{"compound": "orthorhombic OsB2", "method": "optB86b-vdW", "volume [Å³/atom]": 9.2, "observed": "volume = 9.14 Å³/atom (diffraction)"}
{"compound": "tetragonal KN3", "method": "r2SCAN0", "volume [Å³/atom]": 16.2, "observed": "volume = 16.62 Å³/atom (diffraction)"}
{"compound": "monoclinic GeP", "space_group": "C2/m", "method": "PBE0", "remark": "it relaxed far from the starting structure", "volume [Å³/atom]": 24.5, "observed": "volume = 20.75 Å³/atom (90 K, diffraction)"}
{"compound": "chalcopyrite CuInS2", "space_group": "I-42d", "method": "optB88-vdW", "volume [Å³/atom]": 21.8, "observed": "volume = 21.20 Å³/atom (diffraction)"}
{"compound": "triclinic NaYbP2S6", "space_group": "P-1", "method": "RPBE", "volume [Å³/atom]": 25.6}
{"compound": "trigonal Na2SO3", "space_group": "P-3", "method": "r2SCAN+rVV10", "volume [Å³/atom]": 12.7, "observed": "volume = 13.10 Å³/atom (diffraction)"}
{"compound": "tetragonal lead manganese oxide Pb2MnO4", "space_group": "P-421c", "method": "r2SCAN", "volume [Å³/atom]": 15.2, "observed": "volume = 14.98 Å³/atom (diffraction)"}
{"compound": "L10 PtHg", "method": "LAK", "volume [Å³/atom]": 19.1, "observed": "volume = 16.88 Å³/atom (diffraction)"}
{"compound": "DyCuGe", "space_group": "P63mc", "method": "AM05", "volume [Å³/atom]": 18.1}
{"compound": "rocksalt TaN", "method": "optB88-vdW", "volume [Å³/atom]": 10.8, "observed": "TaN (P6/mmm): volume = 11.31 Å³/atom (diffraction)"}
{"compound": "cubic ZrTe3O8", "space_group": "Ia-3", "method": "PBE", "volume [Å³/atom]": 16.3, "observed": "volume = 15.06 Å³/atom (293 K, diffraction)"}
{"compound": "Ti2InC MAX phase", "method": "optB86b-vdW", "volume [Å³/atom]": 14.9}
{"compound": "perovskite NaMnF3", "method": "vdW-DF2", "volume [Å³/atom]": 13.3, "observed": "volume = 12.76 Å³/atom (diffraction)"}
{"compound": "orthorhombic holmium iron oxide HoFeO3", "space_group": "Pnma", "method": "r2SCAN+D4", "volume [Å³/atom]": 11.0, "observed": "volume = 11.22 Å³/atom (diffraction)"}
{"compound": "NaCl-type LaS", "method": "r2SCAN+D3", "volume [Å³/atom]": 25.1, "observed": "volume = 24.24 Å³/atom (diffraction)"}
{"compound": "LiEuPSe4", "space_group": "Ama2", "method": "RPBE", "remark": "it relaxed far from the starting structure", "volume [Å³/atom]": 31.3}
{"compound": "hexagonal V2CAs", "space_group": "P63/mmc", "method": "AM05", "volume [Å³/atom]": 11.5}
{"compound": "rock-salt BaTe", "space_group": "Fm-3m", "method": "AM05", "volume [Å³/atom]": 42.6, "observed": "volume = 42.62 Å³/atom (diffraction)"}
{"compound": "cubic TiFe intermetallic", "space_group": "Pm-3m", "method": "LAK", "volume [Å³/atom]": 14.8, "observed": "volume = 13.18 Å³/atom (diffraction)"}
{"compound": "monoclinic strontium magnesium fluoride SrMgF4", "space_group": "P21", "method": "r2SCAN+rVV10", "volume [Å³/atom]": 13.0, "observed": "volume = 13.20 Å³/atom (150 K, diffraction)"}
{"compound": "tetragonal Ni3P", "method": "r2SCAN-L", "volume [Å³/atom]": 10.9, "observed": "volume = 10.98 Å³/atom (diffraction)"}
{"compound": "orthorhombic EuZnGeS4", "space_group": "Fddd", "method": "BLYP", "volume [Å³/atom]": 25.0, "observed": "volume = 23.04 Å³/atom (296 K, diffraction)"}
{"compound": "orthorhombic cesium mercury selenide Cs2HgSe2", "space_group": "Pbam", "method": "revTPSS", "volume [Å³/atom]": 42.2, "observed": "volume = 39.83 Å³/atom (100 K, diffraction)"}
{"compound": "AlB2-type TiB2", "method": "PBE0", "volume [Å³/atom]": 8.4, "observed": "volume = 8.55 Å³/atom (diffraction)"}
{"compound": "barium hexaferrite (BaFe12O19)", "method": "PBE", "volume [Å³/atom]": 10.9, "observed": "volume = 10.75 Å³/atom (diffraction)"}
{"compound": "rock-salt AgCl", "space_group": "Fm-3m", "method": "r2SCAN+D4", "volume [Å³/atom]": 21.0, "observed": "volume = 21.33 Å³/atom (diffraction)"}
{"compound": "Zr2Co", "space_group": "I4/mcm", "method": "r2SCAN0", "volume [Å³/atom]": 19.9, "observed": "volume = 18.62 Å³/atom (diffraction)"}
{"compound": "orthorhombic Zn4Si2O7(OH)2·H2O", "space_group": "Imm2", "method": "revPBE", "volume [Å³/atom]": 12.3, "observed": "volume = 11.46 Å³/atom (70 K, diffraction)"}
{"compound": "spinel ZnSc2S4", "method": "HSE06+D3", "volume [Å³/atom]": 20.0}
{"compound": "U3Si", "space_group": "I4/mcm", "method": "LAK", "volume [Å³/atom]": 21.6, "observed": "volume = 19.77 Å³/atom (diffraction)"}
{"compound": "tetragonal uranium boride UB4", "space_group": "P4/mbm", "method": "optB88-vdW", "volume [Å³/atom]": 9.8, "observed": "volume = 9.97 Å³/atom (diffraction)"}
{"compound": "trigonal barium tantalum oxide Ba5Ta4O15", "space_group": "P-3m1", "method": "BEEF-vdW", "volume [Å³/atom]": 14.9, "observed": "volume = 14.23 Å³/atom (diffraction)"}